DFT (r2SCAN) gives A-site-ordered spinel Cr₄CuInSe₈ (FM configuration) a net spin moment of 0.86 μB/atom. MVS gives Ag₂AuNi (space group P4/mmm) (at a pressure of 6 GPa) a calculated band gap of 0.00 eV. DFT (LDA) gives CsKO₄Os (space group I4̄) (remark: doubtful: it includes the strain energy of another functional's geometry) an E_form of -1.57 eV per atom. DFT (LDA) gives AgCa₂Ge₂ (space group C2/m) (fixed Ca₂CuGe₂ cell) a mean density of states in a window of roughly ±0.2 eV centred on EF of 0.303 states/eV per atom. DFT-PBEsol gives NiPt₂Zn (space group Pmmm) (spin-restricted) a mean density of states in a window of roughly ±0.4 eV centred on EF of 1.287 states/eV per atom and a ΔE relative to the ferromagnetic (FM) start of 30.49 meV per Ni atom. DFT (r2SCAN) predicts that α-MoNiO₄ has an electron effective mass m* of 2.07 mₑ. DFT-PBEsol gives CoNiP₄W₂ (space group P3̄m1) (at a pressure of 3 GPa) a mean density of states in a window of roughly ±0.2 eV centred on EF of 0.313 states/eV per atom. r2SCAN+D3(BJ) gives AlIn₂Se₃ (space group P1) (ε_[010] = +2.4%, uniaxial) a V/N of 28.2 Å³ per atom. PET-MAD-S 1.6 (machine-learned potential) predicts that bcc Pd has a V/N of 15.1 Å³ per atom. Measurements on Pd (Fm-3m) find a volume of 14.71 Å³/atom (diffraction). hybrid DFT (HSE06) gives AlAs₂In₅P₄ (space group P3m1) a calculated direct band gap of 1.030 eV and a direction-averaged hole mass mh (harmonic mean) of 0.192 mₑ. DFT (LDA) gives BTa (space group Pnma) a calculated band gap of 0.00 eV. In experiments on BTa (Cmcm), the band gap is 0 eV (a metal, no gap). DFT (LDA) gives Y2MnZrS6 (space group R3) (spins parallel) a largest atomic spin magnetic moment of 4.201 Bohr magnetons. DFT (r2SCAN) predicts that FNa₃O₄Se (space group I4/mcm) has a V/N of 12.7 Å³ per atom. optB88-vdW predicts that GeHf₂NbSi₂ (space group Cmmm) (remark: doubtful) has a mean density of states in a window of roughly ±0.2 eV centred on EF of 0.490 states/eV per atom. DFT (r2SCAN) predicts that MgNOY (space group Pca2₁) (remark: doubtful) has an electron effective mass m* of 0.31 mₑ. MACE-MPA-0 (machine-learned potential) predicts that Al₆Ga₂Ru (space group P6̄2m) has an E_form of -0.22 eV per atom. AM05 predicts that AgLi₃Se₈Y₄ (space group P3̄m1) has a calculated band gap of 1.07 eV. DFT (r2SCAN) gives Ba₃Cu₂O₅S₂Sc₂ (space group I4/mmm) ((110) plane strained biaxially by +1%, remaining dimensions unchanged) an electron effective mass m* of 0.46 mₑ. DFT (r2SCAN) predicts that FeRu6Sb (space group P4/mmm) (remark: doubtful: it includes the strain energy of another functional's geometry) has an E_form of 0.28 eV per atom. DFT (r2SCAN) gives AgCs₂F₆Rb (space group Fm3̄m) an E_form of -2.30 eV per atom. r2SCAN-L gives Br₂Li₄O (space group I4/mmm) (+1% biaxial strain parallel to (110)) a direction-averaged hole mass mh (harmonic mean) of 2.680 mₑ and a half-trace of the in-plane stress tensor (compression negative) of 0.832 GPa. PET-OMAD-S (machine-learned potential) predicts that CdHg3Te4 (space group Pmn21) (-0.75% biaxial strain in the (001) plane) has a strain energy of 0.828 meV/atom and a half-trace of the in-plane stress tensor (compression negative) of -0.514 GPa. revTPSS gives Np (space group P4/nmm) (+3% biaxial strain in the (001) plane, other dimensions held) (remark: doubtful) a Fermi velocity averaged over the Fermi surface of 1.804 10⁵ m/s. vdW-DF-cx predicts that PoAsBr (space group P3m1) has a shear modulus (VRH average) of 23.36 GPa, an aggregate Young's modulus Y (VRH) of 59.69 GPa, an elastic constant C11 of 82.04 GPa, an elastic constant C12 of 23.21 GPa and an elastic constant C13 of 33.17 GPa. r2SCAN+D3(BJ) predicts that S₂TaTe₂W (space group P3m1) (-2.4% biaxial strain parallel to (0001)) has an out-of-plane strain normal to (0001) of 1.027 %. DFT (r2SCAN) gives BaFeLaO₆Sn (space group Pc) (fixed SrLaFeSnO₆ cell) a bulk modulus K of 188 GPa. mBEEF gives Co₃Fe₂Ga (space group P3̄m1) a net spin moment of 1.67 μB/atom. rev-vdW-DF2 gives Ge₅MoSiTi₂ (space group C2) a mean density of states in a window of roughly ±0.2 eV centred on EF of 0.321 states/eV per atom. hybrid DFT (HSE06) gives BaCdSe₄Ti (space group P2₁/m) a calculated band gap of 2.27 eV. MACE-MPA-0 (machine-learned potential) predicts that C₂Mg₂NbZr₃ (space group P3̄m1) (P3m1-type order, 0% pairs of dissimilar atoms) has a polycrystalline transverse sound velocity of 2.202 km/s and a θD^el of 280.6 K. DFT-PBEsol predicts that Al₂EuPt (space group Cmcm) has a lattice constant a of 4.201 Å, a unit-cell edge length b of 10.62 Å, a unit cell dimension c of 7.173 Å, a ρ_calc of 8.322 g/cm³, a mean nearest-neighbour distance of 2.643 Å and a d_min(Pt–any atom) of 2.547 Å. BLYP gives AlBi₂IS₄ (space group C2/m) (remark: doubtful: it includes the strain energy of another functional's geometry) an E_form of -0.55 eV per atom.